Simulation summary

According to HSE06, LuInSe2 (R3m) has a calculated Eg (direct) of 2.192 eV.

At the MACE-MPA-0 (machine-learned potential) level, GeSi3 (Pmmn) (+3% biaxial strain in the (001) plane, other dimensions held) shows an E_strained − E_unstrained of 20.25 meV per atom and an avg. in-plane stress (+ = tension) of 4.837 GPa.

At the spline MEAM (force field) level, beta-W (+1.5% biaxial strain parallel to (001)) shows an average volume per atom of 16.2 Å³ per atom. As measured, unstrained W (Pm-3n) has a volume of 16.42 Å³/atom (diffraction).

At the PBEsol level, CuCoEr (Imma, No. 74) shows a density of electronic states g(E) within roughly 0.2 eV on either side of the Fermi level of 2.329 states/eV per atom, an electron spin polarization in an energy window around EF of -83.63 % and a largest on-site spin moment of 2.461 μB.

At the HSE06 level, CdLaZn4 (P4/mmm, No. 123) shows a lowest zone-center optical phonon frequency (negative if imaginary) of 49.92 1/cm.

At the WC level, SrMgAg2In2 (C2/m) shows a calculated band gap of 0.00 eV.

According to MACE-MPA-0 (machine-learned potential), Al3B2P4Sb (R3m, No. 160) has a c44 of 24.33 GPa, a VRH Poisson's ratio of 0.370, an empirical-model Hv of 3.504 GPa, a longitudinal wave speed cL in a polycrystal of 5.927 km s⁻¹, a shear sound speed (polycrystalline) of 2.696 km s⁻¹ and a Debye temperature (elastic) of 344.5 K.

According to r²SCAN+rVV10+SOC, ZnPS3 (C2/m, No. 12) has an average volume per atom of 19.8 Å³ per atom.

At the PBEsol level, NaCl-type ThN shows a c44 of 71.60 GPa, a VRH Poisson's ratio of 0.297, a longitudinal wave speed cL in a polycrystal of 5.092 km s⁻¹, a shear sound speed (polycrystalline) of 2.738 km s⁻¹ and a Debye temperature (elastic) of 355.0 K. Experimentally, it has a Debye temperature of 284 K (calorimetric).

At the PET-OMAD-S (machine-learned potential) level, CuLu3Sb2Te2 (P-4m2) shows a heat of formation of -0.43 eV per atom.

At the r2SCAN level, Ti2LaGe4 (I4/mmm, No. 139) shows a mass density of 6.678 g/cm3, a mean distance to the closest neighbouring atom of 2.724 angstrom, an a-axis lattice constant of 6.791 angstrom, a lattice parameter c of 5.663 angstrom and a ⟨d⟩ from the Ge site to its 11 NNs of 2.945 angstrom.

At the MACE-MPA-0 (machine-learned potential) level, Pb2Ge3C (Cm, No. 8) (external pressure of 2 GPa) (remark: without LO-TO splitting) shows a highest phonon wavenumber at q = 0 (without LO–TO splitting) of 533 1/cm.